Calculated properties

Cu1 Mg1 Rb1 Te2 (I4̄m2); OFR2 (remark: doubtful); hole effective mass mh* harmonically averaged over directions: 0.571 m_0
Ge1 La2 Lu2 O1 Si1 (Cmmm); BEEF-vdW (remark: doubtful: it includes the strain energy of another functional's geometry); energy relative to the I4mm ordering: 0.503 meV per atom
WZ InAs, +3% uniaxial strain along [0001]; GFN1-xTB (tight binding); average volume per atom: 28.4 Å3/atom; vs experiment: unstrained InAs (F-43m): volume 27.79 Å³/atom (diffraction)
Al3 Ga3 S6 Se2 Te1 (Cm), +1% biaxial strain in the (001) plane; PET-OMAD-S (machine-learned potential); average volume per atom: 23.2 Å3/atom
C₉H₃BCl₄F₂N₂ (P1̄), at 1.5 GPa; rVV10; electron effective mass m*: 2.35 m_0
2H-GaS; LC-ωPBE; computed band gap Eg: 7.12 eV; vs experiment: band gap 2.53 eV
Mo1 Nb2 V3 (R3̄m), on the lattice of Nb2Cr3Mo; OFR2; N(E) within ~0.2 eV of EF: 0.713 states/eV per atom
Eu1 Ga8 Sr1 (C2/m); DFT (r2SCAN); total magnetic moment per atom: 0.69 μB per atom
Cd2PbSiAs4 (I-42m); hybrid DFT (HSE06) (remark: doubtful: it includes the strain energy of another functional's geometry); E_f: -0.09 eV per atom
Co9 Fe1 N3 Ni2 (P3̄m1); DFT (r2SCAN); N(E) within ~0.4 eV of EF: 0.879 states/eV per atom; spin polarisation near the Fermi level: -79.59 %; maximum local spin moment: 3.209 μB
Ce2 H4 Se1 (R3̄m); MACE-MPA-0 (machine-learned potential); Voigt–Reuss–Hill shear modulus: 49.09 GPa; Young's modulus (Voigt–Reuss–Hill average): 117.3 GPa; elastic stiffness c11: 147.1 GPa; elastic stiffness c12: 34.98 GPa; elastic stiffness c13: 23.64 GPa; elastic stiffness c33: 121.6 GPa
Cr7Ge (Pm-3), -2% biaxial strain in the (111) plane; hybrid DFT (HSE06); average volume per atom: 11.3 Å3/atom